Simulation summary

At the PET-OMat-S (machine-learned potential) level, TiV<sub>2</sub>MoO<sub>6</sub> (R3) shows a lowest optical phonon at the zone centre (negative if imaginary) of 190.5 cm⁻¹. According to PBEsol, B1 scandium nitride (-1.5% equibiaxial strain in (110)) has a volume of 10.9 Å³/atom. When unstrained ScN (Fm-3m) is measured, the volume is 11.46 Å³/atom (diffraction). At the HSE06 level, Ga4AlP2As3 (R3m) (-3% biaxial strain in the (0001) plane) shows a volume of 20.9 Å³/atom. At the Stillinger-Weber (force field) level, Zn5S3Te2 (C2) shows a volume of 23.4 Å³/atom. According to r²SCAN, LaTi<sub>2</sub>Si<sub>4</sub> (I4/mmm) has a formation energy of -0.51 eV/atom. According to HSE06, FrK<sub>2</sub>F<sub>3</sub> (P-3m1) (under uniaxial strain of +2.4% in the [0001] direction) has a calculated band gap of 7.03 eV. At the PBEsol level, ordered Sn<sub>0.0625</sub>Ge<sub>0.75</sub>Si<sub>0.1875</sub> (P3m1) (remark: without LO-TO splitting) shows a highest zone-center phonon frequency of 387 cm-1. According to PBEsol, B<sub>2</sub>NP (I-42d) has a hole mass (harmonic mean over directions) of 0.776 m_e, a shear modulus (Hill average) of 225.2 GPa, a Young's modulus (Hill average) of 516.3 GPa, an elastic constant C11 of 494.3 GPa and an elastic constant C12 of 117.1 GPa. According to PBEsol, Pb3MgSe2Te2 (R3m) has a volume of 28.9 Å³/atom. According to EAM (force field), omega-phase zirconium (remark: without LO-TO splitting) has a highest zone-center phonon frequency of 196 cm-1. According to PBEsol, CdB<sub>2</sub>PbO<sub>6</sub> (R-3) (+1.2% equibiaxial strain in (10-10)) has a volume of 11.4 Å³/atom. According to optB88-vdW, RbCa2TaO5 (Immm) (remark: doubtful) has a hole mass (harmonic mean over directions) of 2.005 m_e.